2H-TaS2 (P63/mmc), +1.5% uniaxial strain along [11-20] / r2SCAN+D3(BJ) / atomic volume: 19.4 Å^3/atom [lab value: unstrained TaS2 (P63/mmc): volume 19.18 Å³/atom (diffraction)]
yttrium(III) selenide (#12), +1.5% biaxial strain in the (001) plane / PBEsol / atomic volume: 28.2 Å^3/atom
PtZn2Cu4 (#139) / r2SCAN+SOC / atomic volume: 13.9 Å^3/atom
Sn2PtTe6 (P-3m1) / r2SCAN+rVV10 / atomic volume: 29.7 Å^3/atom
bismuth selenobromide (#160) / PET-OMat-S+D3(BJ) (machine-learned potential) / atomic volume: 31.6 Å^3/atom
BeHgGeTe4 (I-4) / WC / atomic volume: 29.3 Å^3/atom
MgHg4STe4 (#119), +0.75% biaxial strain in the (001) plane / HSE06 / atomic volume: 33.2 Å^3/atom
IrPt2Fe (#47) / HSE06 (remark: not the ground state; doubtful) / atomic volume: 14.5 Å^3/atom